First-principles data

ordered EuS0.5Te0.5 in No. 123, -1% axial strain in the [001] direction by DFT-PBE → ⟨ε_⊥⟩ 0.072 %
Te in No. 221 by CHGNet 0.3.0 (machine-learned potential) → volume 33 A^3/atom; vs experiment: Te (P3121): volume 34.00 Å³/atom (diffraction)
La2VMnS6 in No. 225 by MACE-MPA-0 (machine-learned potential) (remark: not the ground state) → volume 21 A^3/atom
HgGa2S4 in No. 82, lattice fixed to that of HgGa2Se4 by DFT-r2SCAN → average distance from each atom to its closest neighbor 2.376 Å, mean distance d_avg of the 3 nearest atoms from the S site 2.438 Å
SrZrCo4Ge4 in No. 12 by SevenNet-l3i5 (machine-learned potential) → bulk modulus 122 GPa
willemite-II Si3N4 by PW91 → volume 10 A^3/atom; vs experiment: Si3N4 (P63/m): volume 10.40 Å³/atom (295 K, diffraction)
V2Al3C4 in No. 194 by DFT-PBE → magnetic moment 0.0 μB per atom
Ge5SSe2Te2 in No. 8 by DFT-PBE → calculated E_gap 0.3 eV